DFT results

YB6 (Pm-3m, #221) by revPBE -> longitudinal velocity of sound 8.56 km/s, shear sound velocity 4.53 km/s, Debye characteristic temperature 630 K [experiment: Debye temperature 570 K (diffraction, x-ray)]
RbC8 (Fddd) by r2SCAN+D3 -> longitudinal velocity of sound 9.04 km/s, shear sound velocity 5.43 km/s, Debye characteristic temperature 364 K [experiment: Debye temperature 361.9 K (calorimetric, low-temperature calorimetry)]
B4C (Cm) by PBE+D3 -> longitudinal velocity of sound 14.1 km/s, shear sound velocity 8.86 km/s, Debye characteristic temperature 1502 K [experiment: B4C (R-3m): longitudinal speed of sound 13.3 km/s (ceramic, elastic shock wave velocity), transverse speed of sound 8.7 km/s (ceramic, hot-pressed, 99.5% dense), Debye temperature 1480 K (polycrystal, from elastic constants, ultrasonic pulse-echo overlap)]
haydeeite (Cu3Mg(OH)6Cl2) by rev-vdW-DF2 -> longitudinal velocity of sound 4.96 km/s, shear sound velocity 2.81 km/s, Debye characteristic temperature 416 K
In (I4/mmm) by MS2 -> longitudinal velocity of sound 2.77 km/s, shear sound velocity 1.09 km/s, Debye characteristic temperature 122 K [experiment: longitudinal speed of sound 2.46 km/s (298 K), transverse speed of sound 710 m/s (A6 (tetragonal)), Debye temperature 108 K (tetragonal, 0 K, calorimetric)]
scheelite-type SrMoO4 (I41/a) by r²SCAN -> longitudinal velocity of sound 5.07 km/s, Debye characteristic temperature 372 K [experiment: longitudinal speed of sound 5.079 km/s (Hill average from single-crystal elastic constants, ultrasonic pulse), Debye temperature 373 K (calorimetric, relaxation calorimetry)]
cubic CoSe2 (Pa-3) by PBE+U -> longitudinal velocity of sound 4.35 km/s, shear sound velocity 2.45 km/s, Debye characteristic temperature 310 K [experiment: Debye temperature 345 K (calorimetric, low-temperature specific heat)]
AlB2-type CrB2 by r²SCAN -> longitudinal velocity of sound 9.71 km/s, shear sound velocity 6.16 km/s, Debye characteristic temperature 1005 K [experiment: Debye temperature 690 K (calorimetric, low temperature, acoustic modes only convention, low-temperature heat capacity)]